First-principles data

Task: estimate the PBEsol result for In4Bi2SbSe (I-42m).
Answer: shear sound speed (polycrystalline) 1.254 km s⁻¹ and Debye temperature (elastic) 127.6 K

Q: What does PBEsol give for AgInTe2 (silver indium ditelluride) (R3m, no. 160) (remark: without LO-TO splitting)?
A: The highest-frequency Γ mode without LO–TO splitting is 179 cm⁻¹.
Measurements on AgInTe2 (I-42d) find a highest zone-centre phonon of 168 cm⁻¹ (far-infrared reflectivity).

Task: estimate the HSE06 result for CdAlPSe (R3m, no. 160) (on the lattice of ZnAlPSe).
Answer: calculated direct band gap 2.987 eV

Task: estimate the PBEsol result for Cs4Br3I (Cmmm) (on the lattice of Fr4Br3I) (remark: without LO-TO splitting).
Answer: highest-frequency Γ mode without LO–TO splitting 72 cm⁻¹